r²SCAN+D3(BJ) predicts that CuF2 (space group Pbca) (uniaxial [100] strain of +0.5%) has a magnetic moment of 0.00 μB per atom.
rSCAN gives CIn2S (space group P3m1) (remark: doubtful: it includes the strain energy of another functional's geometry) a formation energy per atom of 0.10 eV per atom.
PET-MAD-S 1.6 (machine-learned potential) gives GeSi3O8 (space group C2/m) (+1% biaxial strain in the (010) plane) a mean atomic volume of 8.3 Å³ per atom.
PBEsol predicts that MnSe (space group R-3m) has a direction-averaged hole mass mh (harmonic mean) of 0.178 mₑ and a largest local magnetic moment (spin contribution) of 4.059 Bohr magnetons.
SCAN predicts that O3SnZn (space group R32) has a calculated direct band gap of 1.589 eV. Measurements on O3SnZn (R-3) find a band gap of 3.7 eV (powder, optical absorption).
PW91 gives Si6Ta2W (space group C222) (remark: doubtful: it includes the strain energy of another functional's geometry) a formation energy per atom of -0.35 eV per atom.
PBE predicts that Ga7Mn5Pr (space group Cm) has a cell length a of 12.47 angstrom, a length of lattice vector b of 5.197 angstrom, a cell length c of 8.796 angstrom and a conventional unit cell angle β of 134.8 °.
PBE gives bcc Nb a mean atomic volume of 18.3 Å³ per atom. In experiments on Nb (Im-3m), the volume is 18.56 Å³/atom (diffraction).
PBE gives BeCo2O3 (space group Imm2) ((001) in-plane biaxial strain of -1%) a magnetic moment of 0.00 μB per atom.
LDA predicts that ScGaN2 (space group Cm) (-2.25% biaxial strain in the (001) plane) has a mean atomic volume of 11.7 Å³ per atom.
LDA predicts that InGa3S4 (space group P3m1) has a mean atomic volume of 21.7 Å³ per atom.
SevenNet-l3i5 (machine-learned potential) predicts that MgCuZn2O4 (space group P3m1) has a compression modulus of 114 GPa.
PET-OMat-S (machine-learned potential) gives Zr3Ti4N7 (space group Immm) a formation energy per atom of -1.75 eV per atom.
MACE-MPA-0 (machine-learned potential) predicts that Al5As4P (space group I-4m2) has a modulus of rigidity (Hill average) of 36.92 GPa, a Young's modulus E in the Hill approximation of 97.04 GPa, a second-order elastic constant C11 of 145.7 GPa, a second-order elastic constant C12 of 45.41 GPa, a second-order elastic constant C13 of 71.71 GPa and a second-order elastic constant C33 of 114.5 GPa.
PBE+D3(BJ) gives BGaNP (space group P-6m2) a formation energy per atom of -0.07 eV per atom.
PBE gives CoCrO4 (space group Cmcm) (+2.4% biaxial strain parallel to (010), zero out-of-plane strain) (remark: doubtful) an average DOS within approximately ±0.4 eV of the Fermi level of 0.552 states/eV per atom and a spin polarization near the Fermi level of -90.17 %.
PBE gives O8TiZr3 (space group I-42m) a mean atomic volume of 11.2 Å³ per atom.
LDA gives C8Mo3Si5 (space group P3m1) ((0001) in-plane biaxial strain of -0.75%) a mean atomic volume of 10.9 Å³ per atom.
PBEsol predicts that MnRu3 (space group P4/mmm) (remark: doubtful) has a D_calc of 11.73 g cm⁻³, a mean nearest-neighbour distance of 2.565 angstrom, a cell length a of 2.636 angstrom, a cell length c of 7.297 angstrom and an average of the 8 shortest interatomic distances from the Ru site of 2.611 angstrom.
Stillinger-Weber (force field) gives Cd6S2Se3Te (space group P3m1) a compression modulus of 53 GPa.
rev-vdW-DF2 predicts that MoSTe3W (space group Pmc21) ((001) in-plane biaxial strain of +1%) has a direction-averaged hole mass mh (harmonic mean) of 1.789 mₑ, an energy relative to the unstrained structure of 2.361 meV/atom and a mean biaxial stress (tension positive) of 1.642 GPa.
SevenNet-l3i5 (machine-learned potential) predicts that AgAuSn8 (space group C222) ((001) in-plane biaxial strain of -0.75%) has an energy relative to the unstrained structure of 0.502 meV/atom and a mean biaxial stress (tension positive) of -0.413 GPa.
HSE06@PBE gives YAgO2 (space group P63/mmc) (+2.4% biaxial strain in the (0001) plane) a calculated direct band gap of 4.255 eV.
PBE gives Li2O3Si (space group Cmc21) ((100) in-plane biaxial strain of -2.4%) a calculated band-gap energy of 5.66 eV.